{"formula": "tetragonal ordered In0.5Al0.5Sb", "sg": "I-42d, #122", "case": "+3% biaxial strain in the (001) plane", "xc": "PET-MAD-S 1.6+D3(BJ) (machine-learned potential)", "softest optical mode frequency at q = 0 (negative if unstable) [1/cm]": 47.40}
{"formula": "monoclinic ordered Sb2S1.5Te1.5", "sg": "C2/m, #12", "xc": "PET-OMAD-S (machine-learned potential)", "average volume per atom [Å^3/atom]": 27.9}
{"formula": "luzonite-type In0.25Ga0.75P", "xc": "GGA-PBEsol", "remark": "doubtful: it includes the strain energy of another functional's geometry", "formation enthalpy [eV/atom]": -0.33}
{"formula": "InGa3As4", "sg": "Cm", "case": "Cm order with 46% unlike pairs", "xc": "GGA-PBEsol", "mass density [g/cm^3]": 5.346, "mean nearest-neighbor separation [Å]": 2.481, "length of lattice vector a [Å]": 13.44, "lattice parameter b [Å]": 8.157, "c lattice constant [Å]": 9.748, "conventional unit cell angle β [°]": 133.5}
{"formula": "O3-LiCoO2", "xc": "GGA-PBE", "remark": "doubtful", "computed bandgap [eV]": 1.03}
{"formula": "hexagonal ZnGa2GeO6", "sg": "P-6m2, #187", "xc": "LDA", "electronic density of states near the Fermi level (within about 0.2 eV) [states/eV per atom]": 0.067}
{"formula": "B5AlN6", "sg": "R3", "xc": "HSE06", "computed direct band gap [eV]": 7.037}
{"formula": "AgAu3Se2", "sg": "R-3m", "xc": "GGA-PBE", "computed bandgap [eV]": 0.00}
{"formula": "SnGe2SiO8", "sg": "Immm", "xc": "SevenNet-0 (machine-learned potential)", "average volume per atom [Å^3/atom]": 10.0}
{"formula": "hexagonal Ru2P3", "sg": "P6_3/mmc, #194", "xc": "GGA-PBEsol", "computed bandgap [eV]": 0.00}
{"formula": "AsSbSeTe2", "case": "2D sheet", "xc": "RPBE+D3", "computed direct band gap [eV]": 0.893}
{"formula": "orthorhombic ordered Zr0.25Hf0.75Si", "sg": "Pmm2, #25", "case": "on the lattice of ZrTi3Si4", "xc": "GGA-PBE", "electronic density of states near the Fermi level (within about 0.2 eV) [states/eV per atom]": 0.428}
{"formula": "trigonal ScAlAs2", "sg": "P3m1, #156", "xc": "LDA", "single-crystal elastic constant C13 [GPa]": 54.85, "single-crystal elastic constant C33 [GPa]": 95.46, "single-crystal elastic constant C44 [GPa]": 8.34, "Poisson's ratio (Hill)": 0.400, "longitudinal sound velocity vl (polycrystalline) [km/s]": 4.765, "aggregate shear-wave velocity VS [km/s]": 1.947}
{"formula": "tetragonal ScAgHf2O6", "sg": "I-42m, #121", "xc": "PET-OMat-S (machine-learned potential)", "remark": "without LO-TO splitting", "ω_max(Γ) [1/cm]": 804}
{"formula": "L12 NbZn3", "xc": "r²SCAN", "electronic density of states near the Fermi level (within about 0.2 eV) [states/eV per atom]": 0.321, "Fermi-surface average of vF [10⁵ m/s]": 5.804}
{"formula": "SnGe3S4", "sg": "Pm", "experiment": "Ge0.75Sn0.25S (Pnma): smallest direct gap 1.43 eV (nanostructure, diffuse reflectance)", "xc": "GGA-PBEsol", "remark": "doubtful: the gap is so narrow that the bands may be crossed or inverted", "computed direct band gap [eV]": 0.104}
{"formula": "ordered W0.5Mo0.5Se2", "case": "2D sheet, +2.25% uniaxial strain in its plane, at right angles to a shortest lattice vector", "xc": "MACE-MPA-0 (machine-learned potential)", "remark": "without LO-TO splitting", "ω_max(Γ) [1/cm]": 312}
{"formula": "tetragonal GaCu2Zn", "sg": "P4/mmm, #123", "case": "on the lattice of NiCu2Zn", "xc": "GGA-PBE", "softest optical mode frequency at q = 0 (negative if unstable) [1/cm]": 145.9}
{"formula": "cubic MoAl12", "sg": "Im-3, #204", "xc": "GGA-PBEsol", "average volume per atom [Å^3/atom]": 16.5}
{"formula": "monoclinic NbW3CN3", "sg": "Cm, #8", "case": "+1.5% biaxial strain in the (001) plane", "xc": "MACE-MPA-0 (machine-learned potential)", "average volume per atom [Å^3/atom]": 10.4}
{"formula": "W3MoO12", "sg": "P4", "case": "-2% biaxial strain in the (001) plane", "xc": "PW91+U", "remark": "doubtful", "electron effective mass [m₀]": 0.30}
{"formula": "Ga5Al3N8", "sg": "Cm", "case": "Cm order with 50% unlike pairs", "xc": "GGA-PBEsol", "computed direct band gap [eV]": 2.483}
{"formula": "cubic Ti4CN3", "sg": "Pm-3m, #221", "case": "at 10 GPa", "xc": "GGA-PBEsol", "average volume per atom [Å^3/atom]": 9.1}
{"formula": "trigonal TiSiC2", "sg": "P3m1, #156", "case": "+1.5% biaxial strain in the (0001) plane", "xc": "HSE06", "computed bandgap [eV]": 2.01}